Within DFT-r2SCAN, Nb₇Zr₈LiC₁₆ (space group P1̄) is found to have a formation energy of -0.74 eV/atom.
Sn2Te5 (space group C2/m) was studied in rev-vdW-DF2, where its magnetic moment per atom equals 0.00 Bohr magnetons per atom.
Al₄Ir₂Mn (space group R3̄m) was studied in DFT-r2SCAN, where its volumetric mass density equals 8.71 g/cm3, its energy relative to competing phases equals -63 meV/atom, its atomisation energy per atom equals 5.40 eV/atom and its D(EF) equals 0.26 per eV per atom.
IrNb₈Ta₇C₁₆ (space group P1̄) was studied in DFT-r2SCAN, where its volumetric mass density equals 11.12 g/cm3, its energy relative to competing phases equals 120 meV/atom, its atomisation energy per atom equals 7.91 eV/atom and its D(EF) equals 0.30 per eV per atom.
BaCu9Ge4 (space group I4/mcm) was studied in DFT-PBEsol, where its magnetic moment per atom equals 0.00 Bohr magnetons per atom.
V₂PdSe₆ (space group C2/m) was studied in r2SCAN+rVV10, where its formation energy equals -0.63 eV/atom.
Within DFT-r2SCAN, SrIr2Si2 (space group I4/mmm) is found to have an elastic shear modulus of 92 GPa and a Young's modulus E of 218 GPa.
Within DFT-r2SCAN, the (310) surface of antiperovskite AlCo₃C is found to have a work function Φ of 4.71 eV.
Within DFT-r2SCAN, the (001) surface of W₃Ti (space group Immm) (remark: on the TiW side of (001), O nearest to Ti and W, H to Ti) is found to have a r2SCAN activation energy for dissociation of adsorbed H₂O of 0.05 eV and a H₂O dissociation TS energy (r2SCAN) of -0.56 eV.
The (101) surface of FeIn3 (space group P42/mnm) (no spin) was studied in DFT (LDA) (remark: may be polar), where its specific surface energy equals 1.21 J/m^2.
La3Si2 (space group P4/mbm) was studied in DFT-r2SCAN, where its V/N equals 28.3 Å3/atom.
Within DFT-r2SCAN, Sc3CuO (space group Cmcm) is found to have a formation energy of -1.42 eV/atom.
alpha-strontium metagermanate was studied in DFT-HSE06, where its calculated minimum vertical gap between the valence and conduction bands equals 5.29 eV. As measured, SrGeO3 (cubic perovskite, Pm-3m) has a smallest direct gap of 3.5 eV.
IrCd₈Ag₁₆Si₇O₃₂ (space group P1) was studied in DFT-r2SCAN, where its elastic shear modulus equals 14 GPa and its Young's modulus E equals 39 GPa.
Nb₃Ta₂C₄F (space group Cm) (spin-restricted) was studied in DFT-r2SCAN, where its volumetric mass density equals 10.03 g/cm3, its atomisation energy per atom equals 7.53 eV/atom and its D(EF) equals 0.395 per eV per atom.
BGGSe (space group P1) was studied in G₀W₀@r2SCAN (with r2SCAN's spin-orbit coupling added), where its calculated G0W0+SOC direct band gap equals 3.18 eV and its calculated ΔEg (direct minus fundamental, SOC-corrected G0W0) equals 0.07 eV.